According to PBEsol, Ag₃Cu₂PdSn₂ [Pm, #6] has an E_f of -0.10 eV atom⁻¹.
According to HSE06, Hf₃O₈Sn [P2/m, #10] (under 3 GPa) has a calculated direct band gap of 4.715 eV.
According to LDA, Ag₇Li [Fm-3m, #225] has an a of 7.960 Å, a ρ_calc of 10.03 g/cm³, a mean nearest-neighbour distance of 2.814 Å, a minimum first-shell coordination distance d_min of Ag of 2.814 Å and a largest Ag–ligand distance in the first coordination shell of 2.814 Å.
According to r²SCAN, InBNP [P3m1] (remark: doubtful: so small a gap may close between the k-points) has a calculated band gap Eg of 0.09 eV.
At the r²SCAN+rVV10 level, HfNbSi₈Ti₂ [Amm2, #38] (+1.5% (001) biaxial strain) shows a DOS near EF (about ±0.4 eV) of 0.315 states/eV per atom.
According to PBE, cerussite (PbCO3) [Pnma] (+2% biaxial strain in the (001) plane) has an average volume per atom of 14.4 Å³/atom. Measurements on unstrained PbCO3 (Pnma) find a volume of 13.50 Å³/atom (diffraction).
At the PET-OMat-S (machine-learned potential) level, IrNi₂RuSi₈ [P4/mmm, #123] shows an average volume per atom of 14.4 Å³/atom.
At the PBEsol level, Ga₂InO₆Sc [R3, #146] (under +1.5% shear between [1-100] and [11-20]) shows a CBM effective mass of 0.29 m_0.
According to PBE+D3(BJ), Cd₂Cl₃Hg₂I₅ [Pmm2, #25] (+3% (001) biaxial strain) has an a of 4.439 Å, a unit cell dimension b of 4.519 Å, a c of 21.08 Å, a ρ_calc of 5.369 g/cm³, a mean nearest-neighbour distance of 2.713 Å and a minimum first-shell coordination distance d_min of Cd of 2.533 Å.
At the RPBE level, rutile HfO2 [P42/mnm] shows an E_f of -3.50 eV atom⁻¹. Experiment gives HfO2 (phase not stated) a formation enthalpy of -3.87 eV/atom (298 K).
According to r²SCAN, Nb₂O₈VW [Cmm2, #35] (remark: not the ground state) has an average volume per atom of 11.2 Å³/atom.
At the PBEsol level, CHf₄N₄V [R3m, #160] shows a total magnetic moment per atom of 0.00 μB/atom.
According to LDA, 1T-TaSe2 [P-3m1] (remark: without LO-TO splitting) has a highest Γ-point phonon frequency of 271 cm-1.
According to PET-OMat-S (machine-learned potential), Mo₃N₂W [Imm2, #44] (+1.5% (001) biaxial strain) has an average volume per atom of 12.4 Å³/atom.
According to MACE-MPA-0 (machine-learned potential), CdHgTe₂ [Ima2, #46] has an E_f of -0.34 eV atom⁻¹.
At the HSE06 level, AuC₂N₂Na [R-3, #148] (under 2.5 GPa) shows a calculated band gap Eg of 1.67 eV.
According to LDA, Ga₄InN₅ [R3m, #160] (+3% (0001) biaxial strain) has a harmonic mean of the directional hole effective masses of 0.381 m_0 and a mean biaxial stress (tension positive) of 10.77 GPa.
According to PBE0, O₆SnSr₂Ti [Fm-3m, #225] has a calculated band gap Eg of 5.62 eV.
At the PBE level, SnBi2Te4 [I-4m2] (at 4 GPa) shows an a of 6.154 Å, a c of 12.12 Å, a ρ_calc of 7.575 g/cm³, a mean nearest-neighbour distance of 3.045 Å, a minimum first-shell coordination distance d_min of Bi of 3.053 Å and a largest Bi–ligand distance in the first coordination shell of 3.154 Å. As measured, SnBi2Te4 (trigonal, R-3m) at ambient pressure has a density of 7.49 g/cm³ (calculated from lattice parameters).
According to PBE, Al₃CuPd₃Pt [P4mm, #99] (-3.6% (100) biaxial strain) (remark: doubtful) has an E_strain of 3.182 meV/atom.
According to PET-OMat-S (machine-learned potential), wurtzite boron nitride (-1.5% (0001) biaxial strain) has a min. optical phonon freq. at Γ (imag. as negative) of 462.6 cm-1.
According to LDA, CdGeSTe [R3m, #160] (remark: doubtful: the gap is so narrow that the bands may be crossed or inverted) has a calculated direct band gap of 0.718 eV.
According to GW (G0W0 from PBEsol), cubic diamond (carbon) has a calculated band gap Eg of 5.43 eV. In experiments on C (Fd-3m), the band gap is 5.3 eV (diamond, 300 K).
According to r²SCAN, FeO₂Sr [P4/mmm, #123] has a total magnetic moment per atom of 0.87 μB/atom.
At the r²SCAN level, La2LuAl3O9 [P-3m1] shows a CBM effective mass of 0.53 m_0.
At the LDA level, dhcp copper shows an average volume per atom of 10.9 Å³/atom. Experimentally, Cu (Fm-3m) has a volume of 11.81 Å³/atom (diffraction).
At the optB88-vdW level, Cl₆CsRbSn [F-43m, #216] shows a B0 of 17 GPa.
According to PBEsol, wurtzite ZnS [P63mc] has a calculated direct band gap of 2.155 eV. Experimentally, ZnS (P63mc) has a band gap of 3.91 eV (2H, 2 K, gap at Gamma).
At the SevenNet-0 (machine-learned potential) level, SiSn₃ [P3m1, #156] (-3% (0001) biaxial strain) shows an E_strain of 10.91 meV/atom and a mean biaxial stress (tension positive) of -1.801 GPa.
At the WC level, germanium [P6₃/mmc, #194] (remark: without LO-TO splitting) shows a highest Γ-point phonon frequency of 134 cm-1. When it is measured, the highest zone-centre phonon is 299 cm⁻¹ (4-layer polytype, powder, Raman).
According to B3LYP, Cd₂GeO₆Sn [R3, #146] (under 12 GPa) has a calculated band gap Eg of 3.22 eV.
According to PBE, B20 NiSi [P213] has a Poisson's ratio from the Hill-averaged bulk and shear moduli of 0.381, a longitudinal sound velocity vl (polycrystalline) of 6.218 km/s, a polycrystalline shear wave velocity of 2.728 km/s and a Debye temperature (elastic) of 405.9 K. In experiments on NiSi (Pnma), the Debye temperature is 497 K (single crystal, calorimetric, T^3 term of the low-temperature specific heat).